{"compound": "Sr₂GdMoO₆", "space_group": "P2₁/c, No. 14", "method": "r²SCAN+U", "volume per atom [A^3/atom]": 14.2}
{"compound": "Li₃Sc₃Te₂O₁₂", "space_group": "R3, No. 146", "method": "G0W0@r²SCAN, before the exciton", "one-shot GW bandgap before subtracting the exciton binding energy [eV]": 6.21}
{"compound": "RbBr5", "space_group": "P4bm", "method": "r²SCAN+rVV10", "computed electronic band gap [eV]": 1.35}
{"compound": "AlNbMoO7", "space_group": "R3", "method": "r²SCAN", "magnetic moment [μB/atom]": 0.00}
{"compound": "MnBe₂", "space_group": "Fd3̄m, No. 227", "method": "r²SCAN", "magnetic moment [μB/atom]": 0.00}
{"compound": "Cs₂SrAu₄", "space_group": "Pbam, No. 55", "method": "a learned potential, which relaxed it where DFT didn't", "average atomic volume at the MLIP-relaxed geometry [A^3/atom]": 36.37, "formation energy after relaxation with a machine-learned potential only [eV atom⁻¹]": -0.159, "ΔE_hull from MLFF-only structural relaxation [meV per atom]": 229}
{"compound": "BaFe₂OSe₂", "space_group": "Pmmn, No. 59", "method": "r²SCAN", "crystal density [g/cm3]": 5.16, "energy above the convex hull of competing phases [meV per atom]": 21, "cohesive energy per atom [eV atom⁻¹]": 4.61}
{"compound": "half-Heusler NaMgP", "method": "HSEsol", "computed smallest direct band-gap energy Eg,dir [eV]": 2.37, "crystal density [g/cm3]": 2.09, "energy above the convex hull of competing phases [meV per atom]": 96}
{"compound": "Pt₃PbBi₄", "space_group": "P6₃/mmc, No. 194", "method": "r²SCAN", "volume per atom [A^3/atom]": 28.3}
{"compound": "CsCu₃Se₂", "space_group": "C2, No. 5", "method": "a learned potential, which relaxed it where DFT didn't", "average atomic volume at the MLIP-relaxed geometry [A^3/atom]": 31.29, "formation energy after relaxation with a machine-learned potential only [eV atom⁻¹]": -0.471, "ΔE_hull from MLFF-only structural relaxation [meV per atom]": 122}
{"compound": "Cs₂CuF₄", "space_group": "I4/mmm, No. 139", "method": "GGA-PBEsol", "bandwidth W of the frontier d band [eV]": 1.81, "magnitude of the largest tight-binding hopping matrix element of the frontier d bands [eV]": 0.315, "electronic dimensionality from the connectivity of the dominant hopping integrals": 2, "energy spread of the frontier d-orbital levels [eV]": 1.06}
{"compound": "UPS", "space_group": "Pmma, No. 51", "experimental value": "UPS (P4/nmm): volume = 19.34 Å³/atom (diffraction)", "method": "r²SCAN", "volume per atom [A^3/atom]": 20.3}
{"compound": "Ag₆Mo₂O₇ClF₃", "space_group": "P3m1, No. 156", "method": "r²SCAN", "bulk modulus B0 [GPa]": 70}
{"compound": "KTlO", "space_group": "C2/m, No. 12", "method": "HSE", "computed electronic band gap [eV]": 1.88}
{"compound": "Li₂CuAlP₂", "space_group": "I4̄2d, No. 122", "method": "r²SCAN+rVV10", "volume per atom [A^3/atom]": 14.8}
{"compound": "Ba₃PN", "space_group": "Pm3̄m, No. 221", "method": "r²SCAN+rVV10", "E_f [eV atom⁻¹]": -0.88}
{"compound": "Fe₇InN₂", "space_group": "Fm3̄m, No. 225", "method": "r²SCAN", "E_f [eV atom⁻¹]": 0.00}
{"compound": "OsC2O2I2", "space_group": "C2/c", "method": "r²SCAN+D3", "crystal density [g/cm3]": 5.05}
{"compound": "LaIBr", "space_group": "P6₃mc, No. 186", "method": "r²SCAN+rVV10", "crystal density [g/cm3]": 5.17, "energy above the convex hull of competing phases [meV per atom]": 17, "cohesive energy per atom [eV atom⁻¹]": 4.24}
{"compound": "BaSr₂Br₆", "space_group": "I4/mmm, No. 139", "method": "r²SCAN+rVV10", "E_f [eV atom⁻¹]": -2.44}
{"compound": "Tl₃Ag₂CuTe₃", "space_group": "P6̄2m, No. 189", "method": "r²SCAN+rVV10", "magnetic moment [μB/atom]": 0.00}
{"compound": "Pb₃PO₂F₇", "space_group": "Amm2, No. 38", "method": "r²SCAN+rVV10", "volume per atom [A^3/atom]": 14.5}
{"compound": "ScTaRu2", "space_group": "Fm-3m", "method": "r²SCAN", "E_f [eV atom⁻¹]": -0.68}
{"compound": "Ca₂Fe₂O₅ (dicalcium ferrite)", "space_group": "Pmc2₁, No. 26", "experimental value": "Ca2Fe2O5 (Pnma): density = 4.02 g/cm³ (single crystal, X-ray density, X-ray diffraction)", "method": "r²SCAN+U+rVV10", "crystal density [g/cm3]": 3.99}
{"compound": "LiRuSn4", "space_group": "I4/mcm", "method": "GGA-PBE", "E_f [eV atom⁻¹]": -0.24}
{"compound": "CsLuCl4", "space_group": "I41/a", "method": "GGA-PBE", "magnetic moment [μB/atom]": 0.00}
{"compound": "ZrTi₂Cr₃Ge₃", "space_group": "Amm2, No. 38", "system": "double counting: fixed, kelvin: 600", "method": "PBEsol+DMFT at 600 K with a fixed double counting", "proportion of states on the magnetic ions at the poorer edge of the DMFT band gap, defined as 0 if the gap is absent or set by a broad band [%]": 0.0}
{"compound": "double perovskite Sr₂FeOsO₆", "method": "r²SCAN, by a search for non-collinear orders", "total magnetic moment allowing for noncollinear order [μB per formula unit]": 0.00}
{"compound": "SrIrSi₂As", "space_group": "I4mm, No. 107", "method": "r²SCAN", "magnetic moment [μB/atom]": 0.00}
{"compound": "pyrochlore Lu₂V₂O₇", "experimental value": "saturation moment per atom = 0.169 μB (pyrochlore, 4.2 K)", "method": "r²SCAN+U", "magnetic moment [μB/atom]": 0.18}
{"compound": "Ca₇Ge", "space_group": "Cmcm, No. 63", "method": "GGA-PBE", "crystal density [g/cm3]": 1.94, "energy above the convex hull of competing phases [meV per atom]": 54, "cohesive energy per atom [eV atom⁻¹]": 2.31, "DOS at the Fermi level [per eV per atom]": 1.08}
{"compound": "LiNbO3-type manganese metastannate", "method": "r²SCAN", "shear modulus [GPa]": 80, "E [GPa]": 209}